With hybrid DFT (HSE06), we obtain for AlBN2 (Pm) (+3.6% biaxial strain in the (100) plane) a theoretical direct band gap of 4.384 eV.
Calculations on monoclinic BaSr3Ca4Sn4 (Pm, no. 6) with DFT (r2SCAN) yield a theoretical VBM–CBM gap of 0.6 eV.
With PET-OMat-S (machine-learned potential), we obtain for Rb2ScCl5 (P4/mmm) a C44 of 1.34 GPa and a VRH Poisson's ratio of 0.334.
Calculations on rhombohedral MgGeS2 (R-3m, no. 166) with PET-OMat-S (machine-learned potential) yield a ΔE_f of -0.8 eV per atom.
Calculations on tetragonal La3Zn2Ge (P4/mmm, no. 123) with DFT (PBEsol) yield an atomic volume of 25 Å³ per atom.
Calculations on tetragonal La2FeAlO6 (I4/m, no. 87) (ε_biax = +1.5% in the (001) plane) with HLE17 (remark: not the ground state) yield a net spin moment of 0.5 μ_B/atom.
Calculations on SrSnS3 (C2/m) with DFT (PBEsol) yield an atomic volume of 24 Å³ per atom.
Calculations on KRhO2 (Fd-3m) with PET-MAD-S 1.6 (machine-learned potential) yield an atomic volume of 12 Å³ per atom.
With DFT (PBEsol), we obtain for ScNiSi (P-62m) a C33 of 214.7 GPa, a C44 of 101.5 GPa, a VRH Poisson's ratio of 0.264, a longitudinal wave speed c_L in a polycrystal of 7.056 km/s, a speed of sound (shear waves, polycrystal) of 3.995 km/s and a Debye temperature from elastic constants of 546.0 K.
Calculations on cubic TaZnRhAl (F-43m, no. 216) with r2SCAN+SOC yield a ΔE_f of -0.4 eV per atom.
With r2SCAN-L, we obtain for InAl2N3 (P3m1) (+2% uniaxial strain along [0001], other dimensions held) a strain energy E_s of 5.431 meV per atom and an applied uniaxial stress (σ > 0 for tension) of 7.544 GPa.
With SevenNet-0 (machine-learned potential), we obtain for Sr3AsBi (Pmmn) a K_0 of 28 GPa.
Calculations on hexagonal TiIrGe (P-6m2, no. 187) (ε_[0001] = +1.5%, uniaxial) with r2SCAN+SOC yield a DOS within ~0.2 eV of E_F of 0.692 states/eV per atom, a ⟨v_F⟩ of 3.940 10⁵ m/s, a strain energy E_s of 3.337 meV per atom and an applied uniaxial stress (σ > 0 for tension) of 4.556 GPa.
Calculations on orthorhombic MoPt2 (Immm, no. 71) (ε_[010] = -3%, uniaxial) with DFT (r2SCAN) yield an atomic volume of 15 Å³ per atom. Measurements on unstrained MoPt2 (Immm) find a volume of 14.77 Å³/atom (diffraction).
Calculations on orthorhombic BiNO2F6 (Cmmm, no. 65) with PBEsol+D3(BJ) (remark: doubtful: it relaxed to a cell whose proportions differ from the given one's by over 8%) yield a directionally averaged hole effective mass (harmonic mean) of 3.784 m₀.
With HSE06+D3(BJ), we obtain for Nb4S5Se3 (P3m1) a DOS within ~0.4 eV of E_F of 0.600 states/eV per atom, a G_H of 28.31 GPa, a Hill Young's modulus E_H of 73.73 GPa, a C11 of 192.3 GPa, a C12 of 67.59 GPa and a C13 of 13.12 GPa.